First-principles data

Experiment gives HgO (Pnma) a volume of 16.07 Å³/atom (diffraction). We ran rev-vdW-DF2 on montroydite (mercury oxide) and found that its average volume per atom is 17.0 Å3/atom.

We ran r2SCAN on KI3Cl2 (space group P21/m) and found that its average volume per atom is 40.2 Å3/atom.